Crystal, Space group, System, experimental value, Functional, Remark, Result
HfPtSi, No. 11, -, -, rev-vdW-DF2, -, density of states within about 0.4 eV of the Fermi level 0.273 states/eV per atom
Sr2RuCoO6, C2/m, "neutral Co vacancy, 40-atom cell", -, PBEsol, "doubtful: the cells may be in different spin or electronic states, so their differences needn't come from the stated change", spin polarisation near the Fermi level 6.21 %; net spin moment of the cell 4.108 μB; largest spin moment on one atom 1.031 μB
B1 MgTe, -, -, -, PBEsol, -, median energy of the optical transitions 4.205 eV
Zr2Ti3NbN6, Pm, "neutral Ti vacancy (site 3 of 3), 24-atom cell, from the pure elements", -, HSE06, doubtful: it includes the strain energy of another functional's geometry, defect formation energy 3.4 eV
Sc₅GaN₆, No. 47, "point defect O_N (site 2 of 4), sublattice concentration 1/24", -, PBEsol, -, substitution energy -3.1 eV
Ag₂CuSnSe₄, No. 121, "(1 0 0)-oriented surface, 11.4 Å thick", -, HSE06, -, work function 5.2 eV
MgZrSb₂, No. 164, "(10-10)-oriented surface, 10.6 Å thick", -, PBEsol, -, surface energy 0.9 J/m²
PbRuTeO6, P312, "(11-20) surface, 5.3 Å film", -, HSE03, -, calculated smallest direct gap 1.308 eV; largest spin moment on one atom 0.000 μB
low-cristobalite AlPO4, C2221, "Zn substituting for Al, 1 in 4", -, MACE-MPA-0+D3(BJ) (machine-learned potential), -, substitution energy 5.9 eV
NaTl₂CrCl₆, No. 164, "(10-10)-oriented surface, 11.9 Å thick", -, PBEsol+DMFT, -, largest lasting moment of a d shell in the paramagnet 3.053 μB; largest instantaneous moment of a d shell 3.211 μB
Hf₄Cr₂CN₅, No. 164, "point defect V_N× (next to 6 Cr), calculated in a cell of 48 atoms", -, r2SCAN, doubtful, net spin moment of the cell 17.09 μB
Ir₃RhSi₄, No. 6, -, -, MS-B86bl, -, density of states within about 0.4 eV of the Fermi level 0.369 states/eV per atom
CaMoO₄, No. 141, -, "CaMoO4 (I41/a): band gap = 4.76 eV (single crystal, optical absorption edge)", r²SCAN+rVV10, -, calculated widest gap near the Fermi level 4.183 eV; calculated gap between filled and empty levels 4.183 eV
CrI₃, -, "point defect Ti_Cr in a sheet, sublattice concentration 1/8", -, PBEsol, -, electron affinity 4.6 eV
Au3Ag4In2, C2/m, -, -, LDA, doubtful: it includes the strain energy of another functional's geometry, energy of formation -0.1 eV per atom
Mg₃Zn₄CdS₂Se₂Te₄, No. 1, -, -, r2SCAN, -, volume 27 Å³ per atom
FePtNi, No. 5, "(1 0 0)-oriented surface, 8.5 Å thick", -, HSE06, -, calculated band gap 0.0 eV
Sn₂OF₅, No. 12, "point defect N_O, sublattice concentration 1/4", -, HSE06, "doubtful: the run may have ended in a false, metastable or unconverged electronic or spin state", calculated widest gap near the Fermi level 2.186 eV; calculated gap between filled and empty levels 0.000 eV; largest spin moment on one atom 0.179 μB
ScInZnSe₃, No. 11, "(0 1 0)-oriented surface, 7.8 Å thick", -, r2SCAN, -, surface energy 0.4 J/m²
CuV₂F₁₂, -, "point defect O_F (site 6 of 6) in a sheet, 8.33% O substitution", -, PBEsol, doubtful, electron affinity 7.9 eV
Cs₂Rh₂Se₃S, No. 8, -, -, PBEsol, -, volume 24 Å³ per atom
SrNiGe₂, No. 65, "(1 0 0)-oriented surface, 4.1 Å thick", -, HSEsol, doubtful: it includes the strain energy of another functional's geometry, surface energy 1.0 J/m²
rock salt InSe, No. 225, "point defect Li_In, sublattice concentration 1/16", -, PBEsol, -, substitution energy -1.5 eV
HgSb₂, No. 141, "(1 1 0)-oriented surface, 4.1 Å thick", -, rMS-RPBEl, -, ionization potential 4.2 eV